DFT results

Q: What does MACE-MPA-0 (machine-learned potential) give for FeGa in Cmcm (remark: not the ground state; doubtful: it relaxed to a cell whose proportions differ from the given one's by over 8%)?
A: The lowest optical phonon at the zone centre (negative if imaginary) is -49.83 cm⁻¹.

Q: What does LDA give for SnInNi6 in P-6m2, hexagonal?
A: The volume is 12.1 Å³/atom.

Task: estimate the HSE06 result for LiCsTe in P-6m2, hexagonal.
Answer: calculated smallest direct gap 2.904 eV

Task: estimate the PBEsol result for MgCa in Pm-3m, cubic (cell parameters taken from CaZn) (remark: without LO-TO splitting).
Answer: highest zone-center phonon 278 cm-1

Q: What does WC give for MoTi3Hf2N6 in P-3m1, trigonal?
A: The calculated band gap is 0.00 eV.

Q: What does PBEsol give for Zn2HgSeTe2 in Imm2, orthorhombic?
A: The lowest optical phonon at the zone centre (negative if imaginary) is 31.36 cm⁻¹, the mean lattice thermal conductivity at 300 K is 2.921 W/(m K) and the mean lattice thermal conductivity at 300 K with a single isotope of each element is 2.946 W/(m K).

Task: estimate the r²SCAN result for Y3Au2Si in P4/mmm.
Answer: volume 22.7 Å³/atom

Q: What does PBEsol give for ordered GaP0.5As0.5 in P3m1, trigonal (shear strain of +1.12% between the [11-20] and [1-100] directions) (remark: without LO-TO splitting)?
A: The highest zone-center phonon is 372 cm-1.

Q: What does r²SCAN give for AgYS2 in P2/m, monoclinic?
A: The volume is 23.4 Å³/atom.

Q: What does PBEsol give for WVSr2O6 in Fm-3m, cubic (remark: not the ground state; without LO-TO splitting)?
A: The highest zone-center phonon is 679 cm-1.

Q: What does PET-OMat-S (machine-learned potential) give for CdZrMg in P4/nmm, tetragonal (remark: without LO-TO splitting)?
A: The highest zone-center phonon is 227 cm-1.

Task: estimate the r2SCAN+D4 result for ordered Mg0.5Zn0.5KH3 in Fm-3m, cubic.
Answer: hole mass (harmonic mean over directions) 0.500 m_e and highest zone-centre vibration of the computed cell 1399 cm⁻¹

Task: estimate the r²SCAN result for Hg5Se2Te3 in R3m (remark: without LO-TO splitting).
Answer: highest zone-center phonon 166 cm-1

Task: estimate the HSE06 result for SnGeCO6 in P312, trigonal.
Answer: calculated band gap 2.90 eV

Q: What does r²SCAN give for Li6Cl2I3Br in P1?
A: The electron effective mass is 0.42 m_e.

Task: estimate the HSE06 result for KCsS in F-43m, cubic.
Answer: lattice constant a 7.850 Å, density 2.802 g/cm³ and mean distance to the nearest neighbour 3.399 Å

Q: What does optB88-vdW give for half-Heusler titanium cobalt antimonide (under uniaxial strain of -3% in the [110] direction)?
A: The energy relative to the unstrained cell is 8.829 meV/atom and the uniaxial stress, positive in tension is -5.487 GPa.

Task: estimate the rVV10 result for Pb2VI6 in C2/m, monoclinic (remark: without LO-TO splitting).
Answer: highest zone-center phonon 179 cm-1

Q: What does LDA give for BiIrPb2O6 in R-3, rhombohedral (remark: doubtful: it includes the strain energy of another functional's geometry)?
A: The formation energy is -1.38 eV/atom.

Q: What does PET-OMAD-S (machine-learned potential) give for ZnSc3N in Pm-3m, cubic?
A: The lowest optical phonon at the zone centre (negative if imaginary) is 141.9 cm⁻¹.

Task: estimate the SG4 result for L12 AgPt3 (remark: doubtful).
Answer: mean Fermi velocity 4.050 10⁵ m/s

Task: estimate the rVV10 result for MnBa2O2Cl2 in I4/mmm, tetragonal (cell parameters taken from Sr2MnO2Cl2) (remark: without LO-TO splitting).
Answer: highest zone-center phonon 469 cm-1

Q: What does HSE06 give for ordered BaMg0.5Cd1.5Ge2 in C222, orthorhombic (-1% equibiaxial strain in (001))?
A: The energy relative to the unstrained cell is 1.360 meV/atom and the mean in-plane stress, positive in tension is -0.926 GPa.

Q: What does HSE06 give for CoTi2 in I4/mmm, tetragonal (under an applied pressure of 8 GPa)?
A: The volume is 14.0 Å³/atom.
When CoTi2 (Fd-3m) at ambient pressure is measured, the volume is 12.70 Å³/atom (diffraction).

Task: estimate the PBEsol result for ordered HfCuSiAs0.5P0.5 in P4mm, tetragonal.
Answer: density of states within about 0.2 eV of the Fermi level 0.169 states/eV per atom, shear modulus (Hill average) 89.40 GPa, Young's modulus (Hill average) 223.3 GPa, elastic constant C11 278.4 GPa, elastic constant C12 96.26 GPa and elastic constant C13 98.11 GPa

Q: What does HSE06 give for magnesium tantalate (MgTa2O6) in C2/m, monoclinic?
A: The bulk modulus is 122 GPa.
As measured, MgTa2O6 (P42/mnm) has a bulk modulus of 205.8 GPa (powder, high-pressure synchrotron X-ray diffraction).

Q: What does r2SCAN-L give for CaLa3 in P-6m2 (remark: doubtful)?
A: The mean Fermi velocity is 1.801 10⁵ m/s.

Q: What does PET-OMat-S (machine-learned potential) give for Ca3STe2 in I4/mmm, tetragonal?
A: The bulk modulus is 40 GPa.

Task: estimate the PBEsol result for ordered Cd0.25Zn0.75Te0.25S0.25Se0.5 in Amm2, orthorhombic.
Answer: formation energy -0.53 eV/atom

Task: estimate the rVV10 result for ZnYSbS in R-3m, rhombohedral.
Answer: volume 25.3 Å³/atom

Q: What does LDA give for Ca2AuP in Fm-3m?
A: The volume is 21.1 Å³/atom.

Task: estimate the PBEsol result for SnNi6W in P4/mmm, tetragonal.
Answer: elastic constant C33 288.7 GPa, elastic constant C44 92.92 GPa, Poisson's ratio (Hill average) 0.329, longitudinal speed of sound in a polycrystal 5.404 km/s, transverse speed of sound in a polycrystal 2.729 km/s and elastic Debye temperature 397.7 K